At the HSE06@PBE level, orthorhombic KNbO₃ shows a theoretical band-gap energy of 3.8 eV.

According to r2SCAN, SnGeS3Se (P1) (+3% biaxial strain in the (001) plane) has a conduction-band effective mass of 0.41 m_0.

At the PBEsol level, CdInGaTe₄ (P222, No. 16) shows a lowest Γ-point phonon frequency excluding acoustic modes (imaginary reported as negative) of 40.84 cm⁻¹.

According to PBE+U, LiVF₄ (P2₁/c, No. 14) has a mean atomic volume of 12 Å3/atom.

According to SevenNet-l3i5 (machine-learned potential), FeCoPdNi (Pmmm, No. 47) has a lowest Γ-point phonon frequency excluding acoustic modes (imaginary reported as negative) of -43.97 cm⁻¹.

According to r2SCAN+rVV10, PbLaAlO₄ (I4mm, No. 107) has a mean atomic volume of 13 Å3/atom.

At the PBEsol level, CdZnSn₂O₆ (R3, No. 146) (ε_[11-20] = -1.5%, uniaxial) shows a theoretical direct band gap of 1.316 eV.

At the Tersoff (force field) level, SiGe (Imm2, No. 44) (ε_[100] = -1.6%, uniaxial) shows a ΔE vs. the undeformed cell of 2.445 meV/atom and a longitudinal stress in uniaxial tension (+) or compression (−) of -2.282 GPa.

According to MACE-MPA-0 (machine-learned potential), rock-salt ZrN (remark: without LO-TO splitting) has a highest optical phonon frequency at Γ of 413 cm⁻¹.

According to LDA, La₂YAlO₆ (R-3, No. 148) (remark: doubtful) has a conduction-band effective mass of 2.52 m_0.

According to GFN1-xTB (tight binding), Ge3Sn (P-6m2) has an incompressibility of 65 GPa.

According to AM05, antiperovskite Ca₃PbO (Pm-3m, No. 221) has a mean atomic volume of 22 Å3/atom. In experiments on Ca3PbO (Pm-3m), the volume is 22.77 Å³/atom (diffraction).

According to PBE, Y₆Ni₂Cd (Immm, No. 71) has a mean atomic volume of 25 Å3/atom.

At the PET-MAD-S 1.6 (machine-learned potential) level, ZrTiO₄ (Cmmm, No. 65) (-0.8% biaxial strain parallel to (100)) shows a mean atomic volume of 11 Å3/atom.

At the LDA level, VGe2Sb (R3m) shows an electronic DOS in a window of about ±0.2 eV centered on the Fermi energy of 0.729 states/eV per atom and an avg. Fermi velocity v_F of 2.505 10⁵ m/s.

According to SevenNet-l3i5 (machine-learned potential), SrTi₂HfO₆ (R32, No. 155) has a lowest Γ-point phonon frequency excluding acoustic modes (imaginary reported as negative) of -199.9 cm⁻¹.